First-principles data

N₆W₅Zr (space group P3̄1m, trigonal), uniaxial [11̄00] strain of -0.5%; PET-OMAD-S (machine-learned potential); atomic volume: 10.2 Å^3/atom
α-PbO2-type SnO2 (space group Pbcn); PBE; atomic volume: 12.4 Å^3/atom [observed: SnO2 (P42/mnm): volume 11.91 Å³/atom (diffraction)]
Hg₃Pb₃S₃Se₂Te (space group P31m, trigonal); AM05; atomic volume: 31.8 Å^3/atom
FeN₃Pb₃ (space group P6₃/m, hexagonal); LDA; atomic volume: 17.9 Å^3/atom
Ge₂Si₆VW₃ (space group Cm, monoclinic), biaxial ε_∥ = +1%, (100) plane; PET-OMat-S (machine-learned potential); atomic volume: 14.2 Å^3/atom
MgO₂Zn (space group P3m1, trigonal); PBE+D3(BJ); atomic volume: 12.0 Å^3/atom
HfO₈SnZr₂ (space group C222, orthorhombic); r2SCAN; atomic volume: 14.1 Å^3/atom
CoPtSi (space group P3m1, trigonal); MACE-MPA-0 (machine-learned potential); atomic volume: 13.5 Å^3/atom
HgPd₂Sc (space group Fm3̄m, cubic); PBEsol; atomic volume: 17.1 Å^3/atom
orthorhombic CaO₃Ti (space group Pnma, orthorhombic), biaxial ε_∥ = +1%, (001) plane; PBEsol; atomic volume: 11.2 Å^3/atom [observed: unstrained CaO3Ti (Pnma): volume 11.17 Å³/atom (298 K, diffraction)]
BiBrZn₂ (space group R3m, rhombohedral); PBE+D3(BJ); atomic volume: 30.4 Å^3/atom
Al₃GaO₆ (space group R3, rhombohedral); MACE-MPA-0+D3(BJ) (machine-learned potential); atomic volume: 8.9 Å^3/atom
WTiS4 (space group Imma); r2SCAN; atomic volume: 18.7 Å^3/atom
Sc2Mg (space group P63/mmc); r2SCAN; atomic volume: 24.2 Å^3/atom
NbO₆Sr₂Zr (space group P4/mmm, tetragonal); PBEsol; atomic volume: 13.6 Å^3/atom
Ag₂Li (space group P6̄2m, hexagonal), uniaxial [11̄00] strain of -1.2%; PBE; atomic volume: 16.6 Å^3/atom
HfTiN2 (space group P-6m2); SevenNet-l3i5 (machine-learned potential); atomic volume: 10.6 Å^3/atom
CdMgS₂ (space group P4/mmm, tetragonal); PET-OMat-S (machine-learned potential); atomic volume: 19.5 Å^3/atom
AlInO₃ (space group R3̄, rhombohedral); MACE-MPA-0 (machine-learned potential); atomic volume: 10.8 Å^3/atom
Co₂Fe₃Ni₇ (space group Pmm2, orthorhombic), biaxial ε_∥ = +2.4%, (001) plane; MACE-MPA-0 (machine-learned potential); atomic volume: 11.4 Å^3/atom
CuLa₂RuSb₄ (space group P4̄m2, tetragonal); MACE-MPA-0 (machine-learned potential); atomic volume: 25.4 Å^3/atom
WC-type NNb (space group P6̄m2, hexagonal), uniaxial [0001] strain of +1%; PET-MAD-S 1.6 (machine-learned potential); atomic volume: 11.0 Å^3/atom [observed: unstrained NNb (P-6m2): volume 10.44 Å³/atom (diffraction)]
InGaAl2N4 (space group P3m1), -0.5% uniaxial strain along [1-100]; PBEsol; atomic volume: 11.9 Å^3/atom
BaLaCo2O6 (space group P4/mmm), +2% biaxial strain in the (001) plane; MACE-MPA-0 (machine-learned potential); atomic volume: 12.4 Å^3/atom